Q: What does optB86b-vdW give for a 2D sheet of C (#166) (2-layer slab)?
A: The lowest optical-branch frequency at the BZ center (negative for an imaginary mode) is -34.96 1/cm.

Task: estimate the GGA-PBE result for TiSc2SiO7 (#8).
Answer: lowest optical-branch frequency at the BZ center (negative for an imaginary mode) 143.3 1/cm, one-third of the trace of the high-frequency dielectric tensor 4.103 and direction-averaged n(0) 2.026

Q: What does GGA-PBE give for MgSiO3 (C2/m)?
A: The lowest optical-branch frequency at the BZ center (negative for an imaginary mode) is 145.4 1/cm, the one-third of the trace of the high-frequency dielectric tensor is 2.925 and the direction-averaged n(0) is 1.710.
In experiments on MgSiO3 (Pbca), the electronic permittivity is 2.76 (along a, 60 K, polarised infrared reflectance). In experiments on MgSiO3 (clinoenstatite), the refractive index is 1.66 (at 589 nm, single listed index).

Q: What does GGA-PBE give for CuCo (#164)?
A: The lowest optical-branch frequency at the BZ center (negative for an imaginary mode) is 86.37 1/cm.

Q: What does GGA-PBE give for AlTiC2 (#166)?
A: The lowest optical-branch frequency at the BZ center (negative for an imaginary mode) is 208.0 1/cm.

Task: estimate the GGA-PBEsol result for Mo2Nb (#69).
Answer: lowest optical-branch frequency at the BZ center (negative for an imaginary mode) 150.2 1/cm

Task: estimate the PET-OMat-S (machine-learned potential) result for SnHfS4 (#74).
Answer: lowest optical-branch frequency at the BZ center (negative for an imaginary mode) 37.16 1/cm

Q: What does PET-OMAD-S (machine-learned potential) give for NbW2Mo (Imm2)?
A: The lowest optical-branch frequency at the BZ center (negative for an imaginary mode) is 143.0 1/cm.

Q: What does MACE-MPA-0 (machine-learned potential) give for ZnCoFeCr (#216)?
A: The lowest optical-branch frequency at the BZ center (negative for an imaginary mode) is 119.4 1/cm.

Q: What does PET-OMat-S (machine-learned potential) give for CoFe3 (#71)?
A: The lowest optical-branch frequency at the BZ center (negative for an imaginary mode) is 165.7 1/cm.

Task: estimate the PET-MAD-S 1.6 (machine-learned potential) result for ZnAgCa2 (#38).
Answer: lowest optical-branch frequency at the BZ center (negative for an imaginary mode) 97.08 1/cm

Task: estimate the MACE-MPA-0 (machine-learned potential) result for Al2VSc (#47).
Answer: lowest optical-branch frequency at the BZ center (negative for an imaginary mode) 114.1 1/cm

Q: What does SevenNet-l3i5 (machine-learned potential) give for Ga2InP2As (#8)?
A: The lowest optical-branch frequency at the BZ center (negative for an imaginary mode) is 82.85 1/cm.

Task: estimate the PBE+D3(BJ) result for GaInSe2 (#164).
Answer: lowest optical-branch frequency at the BZ center (negative for an imaginary mode) 17.72 1/cm

Q: What does GGA-PBEsol give for Zn2Cd2S3Te (#156)?
A: The lowest optical-branch frequency at the BZ center (negative for an imaginary mode) is 25.88 1/cm.

Task: estimate the Stillinger-Weber (force field) result for Zn4SSeTe2 (Cm).
Answer: lowest optical-branch frequency at the BZ center (negative for an imaginary mode) 73.36 1/cm

Q: What does GGA-PBEsol give for Ga5P4Sb (#119)?
A: The lowest optical-branch frequency at the BZ center (negative for an imaginary mode) is 52.18 1/cm.

Task: estimate the r²SCAN result for ZnCdMg2O4 (#38).
Answer: lowest optical-branch frequency at the BZ center (negative for an imaginary mode) 41.30 1/cm

Q: What does PET-OMat-S (machine-learned potential) give for CuCoFe2 (#47)?
A: The lowest optical-branch frequency at the BZ center (negative for an imaginary mode) is 121.3 1/cm.

Q: What does GGA-PBEsol give for SnZnIrRu (#99)?
A: The lowest optical-branch frequency at the BZ center (negative for an imaginary mode) is 94.14 1/cm.

Q: What does MACE-MPA-0 (machine-learned potential) give for SnSiO4 (#20)?
A: The lowest optical-branch frequency at the BZ center (negative for an imaginary mode) is 52.48 1/cm.

Task: estimate the PET-OMAD-S (machine-learned potential) result for TaRu2Al (P4/mmm).
Answer: lowest optical-branch frequency at the BZ center (negative for an imaginary mode) 144.0 1/cm

Task: estimate the MACE-MPA-0 (machine-learned potential) result for Al3NiPt (#156).
Answer: lowest optical-branch frequency at the BZ center (negative for an imaginary mode) 131.2 1/cm

Task: estimate the MACE-MPA-0+D3(BJ) (machine-learned potential) result for Bi2Sb2STe5 (#6).
Answer: lowest optical-branch frequency at the BZ center (negative for an imaginary mode) 42.10 1/cm

Q: What does DFT-LDA give for GeSb2STe3 (#160)?
A: The lowest optical-branch frequency at the BZ center (negative for an imaginary mode) is 41.14 1/cm.

Task: estimate the GGA-PBEsol result for NiFeBeSi (#216).
Answer: lowest optical-branch frequency at the BZ center (negative for an imaginary mode) 274.9 1/cm

Task: estimate the PET-OMat-S+D3(BJ) (machine-learned potential) result for TiPbCl3I3 (#143).
Answer: lowest optical-branch frequency at the BZ center (negative for an imaginary mode) 29.44 1/cm

Q: What does SevenNet-0 (machine-learned potential) give for GaIn4PAs4 (#44)?
A: The lowest optical-branch frequency at the BZ center (negative for an imaginary mode) is 38.96 1/cm.

Q: What does PET-MAD-S 1.6 (machine-learned potential) give for ZrHfN2 (#123)?
A: The lowest optical-branch frequency at the BZ center (negative for an imaginary mode) is 147.0 1/cm.

Task: estimate the GGA-PBE result for Ga2CaGeTe (#186).
Answer: lowest optical-branch frequency at the BZ center (negative for an imaginary mode) 30.58 1/cm

Q: What does PET-MAD-S 1.6+D3(BJ) (machine-learned potential) give for ZnPbSeTe (#160)?
A: The lowest optical-branch frequency at the BZ center (negative for an imaginary mode) is 25.71 1/cm.

Task: estimate the PET-MAD-S 1.6 (machine-learned potential) result for Al2In3As2Sb3 (#44).
Answer: lowest optical-branch frequency at the BZ center (negative for an imaginary mode) 36.71 1/cm